{"compound": "TiSnTe4", "space_group": "P2/m", "system": "+1% uniaxial strain along [010]", "method": "PBE", "electronic DOS in a window of about ±0.2 eV centered on the Fermi energy [states/eV per atom]": 0.513}
{"compound": "Au5PdSn2", "space_group": "Pmm2", "method": "r2SCAN", "electronic DOS in a window of about ±0.2 eV centered on the Fermi energy [states/eV per atom]": 0.273}
{"compound": "NbSe2", "system": "two-dimensional (2D) nanosheet, -2.4% biaxial strain in its plane", "method": "PBEsol", "electronic DOS in a window of about ±0.2 eV centered on the Fermi energy [states/eV per atom]": 0.894, "elastic strain energy [meV per atom]": 15.99, "mean in-plane stress (σxx + σyy)/2 (negative in compression) [N/m]": -3.305}
{"compound": "Co6ZnGeC2", "space_group": "P4/mmm", "method": "LDA", "electronic DOS in a window of about ±0.2 eV centered on the Fermi energy [states/eV per atom]": 0.564, "G_Hill [GPa]": 107.8, "Young's modulus (Voigt–Reuss–Hill average) [GPa]": 285.6, "single-crystal elastic constant C11 [GPa]": 505.4, "single-crystal elastic constant C12 [GPa]": 153.8, "single-crystal elastic constant C13 [GPa]": 163.3}
{"compound": "TaGe", "space_group": "P63/mmc", "method": "PBE", "electronic DOS in a window of about ±0.2 eV centered on the Fermi energy [states/eV per atom]": 0.842, "avg. Fermi velocity vF [10⁵ m/s]": 4.082}
{"compound": "zincblende WC", "method": "rev-vdW-DF2", "electronic DOS in a window of about ±0.2 eV centered on the Fermi energy [states/eV per atom]": 0.500, "avg. Fermi velocity vF [10⁵ m/s]": 4.554}
{"compound": "RuIr", "space_group": "Pm-3m", "method": "PBE", "electronic DOS in a window of about ±0.2 eV centered on the Fermi energy [states/eV per atom]": 1.776, "avg. Fermi velocity vF [10⁵ m/s]": 3.477, "spin polarisation in the vicinity of the Fermi level [%]": 4.76, "largest single-site spin moment (m_max) [μB]": 0.567}
{"compound": "B4N3As", "space_group": "P3m1", "method": "LDA", "electronic DOS in a window of about ±0.2 eV centered on the Fermi energy [states/eV per atom]": 0.196}
{"compound": "PdAsSe", "space_group": "Immm", "system": "at 20 GPa", "method": "r2SCAN+rVV10", "electronic DOS in a window of about ±0.2 eV centered on the Fermi energy [states/eV per atom]": 0.419}
{"compound": "Co3Pt2Ni3", "space_group": "P-4m2", "system": "+1.6% biaxial strain in the (001) plane", "method": "LDA", "electronic DOS in a window of about ±0.2 eV centered on the Fermi energy [states/eV per atom]": 1.308, "spin polarisation in the vicinity of the Fermi level [%]": -54.96, "largest single-site spin moment (m_max) [μB]": 1.665, "elastic strain energy [meV per atom]": 4.691}
{"compound": "Zn3Bi2", "space_group": "Pn-3m", "system": "at 1.5 GPa", "method": "PBEsol", "remark": "doubtful", "electronic DOS in a window of about ±0.2 eV centered on the Fermi energy [states/eV per atom]": 0.264}
{"compound": "Cu6AlSn", "space_group": "Pmm2", "method": "PBE", "electronic DOS in a window of about ±0.2 eV centered on the Fermi energy [states/eV per atom]": 0.278}
{"compound": "Ir2Si", "space_group": "P63/mmc", "system": "on the lattice of Pt2Si", "method": "PBEsol", "electronic DOS in a window of about ±0.2 eV centered on the Fermi energy [states/eV per atom]": 0.918}
{"compound": "Li2FeTe2", "space_group": "P-4m2", "system": "+0.5% biaxial strain in the (001) plane", "method": "LDA", "remark": "not the ground state", "electronic DOS in a window of about ±0.2 eV centered on the Fermi energy [states/eV per atom]": 0.974, "spin polarisation in the vicinity of the Fermi level [%]": -98.33, "largest single-site spin moment (m_max) [μB]": 3.159}
{"compound": "Ti2HfC3", "space_group": "I4/mmm", "method": "SCAN", "electronic DOS in a window of about ±0.2 eV centered on the Fermi energy [states/eV per atom]": 0.123}
{"compound": "ZrWMo2N4", "space_group": "P-3m1", "method": "PBEsol", "electronic DOS in a window of about ±0.2 eV centered on the Fermi energy [states/eV per atom]": 0.385}
{"compound": "InS", "space_group": "Pnma", "method": "r2SCAN", "electronic DOS in a window of about ±0.2 eV centered on the Fermi energy [states/eV per atom]": 0.190, "E − E(Pnnm) [meV per atom]": 116.7}
{"compound": "Y2RhZn", "space_group": "P4/mmm", "method": "PBEsol", "remark": "doubtful", "electronic DOS in a window of about ±0.2 eV centered on the Fermi energy [states/eV per atom]": 0.696, "avg. Fermi velocity vF [10⁵ m/s]": 4.151}
{"compound": "Sr2ZrLaO6", "space_group": "Fm-3m", "method": "PW91", "electronic DOS in a window of about ±0.2 eV centered on the Fermi energy [states/eV per atom]": 0.693}
{"compound": "Sr2PbNbO6", "space_group": "P4/mmm", "method": "r2SCAN+rVV10", "electronic DOS in a window of about ±0.2 eV centered on the Fermi energy [states/eV per atom]": 0.085}
{"compound": "Hf3Nb3C4", "space_group": "P3m1", "method": "MS2", "electronic DOS in a window of about ±0.2 eV centered on the Fermi energy [states/eV per atom]": 0.463}
{"compound": "HfReS2Se2", "space_group": "P3m1", "system": "+3% biaxial strain in the (0001) plane", "method": "LDA", "electronic DOS in a window of about ±0.2 eV centered on the Fermi energy [states/eV per atom]": 0.497}
{"compound": "SbIn", "space_group": "Pm-3m", "system": "on the lattice of RhIn", "method": "rev-vdW-DF2", "electronic DOS in a window of about ±0.2 eV centered on the Fermi energy [states/eV per atom]": 0.397, "avg. Fermi velocity vF [10⁵ m/s]": 16.33}
{"compound": "Al3In", "space_group": "Pm-3m", "method": "PBE+SOC", "electronic DOS in a window of about ±0.2 eV centered on the Fermi energy [states/eV per atom]": 0.467, "avg. Fermi velocity vF [10⁵ m/s]": 12.18}
{"compound": "fcc Pt", "system": "at 6 GPa", "method": "PBEsol", "electronic DOS in a window of about ±0.2 eV centered on the Fermi energy [states/eV per atom]": 1.714, "avg. Fermi velocity vF [10⁵ m/s]": 4.498, "directionally averaged bare plasma frequency [eV]": 9.082, "(ρλ)_avg over directions [10⁻¹⁶ Ω m²]": 3.390, "experimental value": "Pt (Fm-3m) at ambient pressure: plasma energy = 6.6 eV (300 K, infrared Drude fit)"}
{"compound": "Hf4NbN5", "space_group": "R-3m", "method": "PBEsol", "electronic DOS in a window of about ±0.2 eV centered on the Fermi energy [states/eV per atom]": 0.320}
{"compound": "Cu", "space_group": "Fm-3m", "method": "LDA", "electronic DOS in a window of about ±0.2 eV centered on the Fermi energy [states/eV per atom]": 0.296, "avg. Fermi velocity vF [10⁵ m/s]": 10.99}
{"compound": "C54 TiGe2", "space_group": "Fddd", "system": "-1.5% biaxial strain in the (001) plane", "method": "r2SCAN", "electronic DOS in a window of about ±0.2 eV centered on the Fermi energy [states/eV per atom]": 0.343, "elastic strain energy [meV per atom]": 5.668, "mean in-plane normal stress in the tension-positive convention [GPa]": -3.662}
{"compound": "B11 TiCu", "method": "PBEsol", "electronic DOS in a window of about ±0.2 eV centered on the Fermi energy [states/eV per atom]": 0.595, "avg. Fermi velocity vF [10⁵ m/s]": 3.790, "melting temperature [K]": 1173, "experimental value": "melting point = 1257 K (thermal analysis)"}
{"compound": "Pt2GeSi", "space_group": "Pmc21", "method": "PBE", "electronic DOS in a window of about ±0.2 eV centered on the Fermi energy [states/eV per atom]": 0.248}
{"compound": "HgIn", "space_group": "R-3m", "system": "+1.2% biaxial strain in the (0001) plane", "method": "r2SCAN+SOC", "electronic DOS in a window of about ±0.2 eV centered on the Fermi energy [states/eV per atom]": 0.431, "avg. Fermi velocity vF [10⁵ m/s]": 12.63, "mean in-plane normal stress in the tension-positive convention [GPa]": 0.173}
{"compound": "gamma-Cu3Sn", "space_group": "Fm-3m", "method": "PBEsol", "electronic DOS in a window of about ±0.2 eV centered on the Fermi energy [states/eV per atom]": 0.211, "avg. Fermi velocity vF [10⁵ m/s]": 12.42}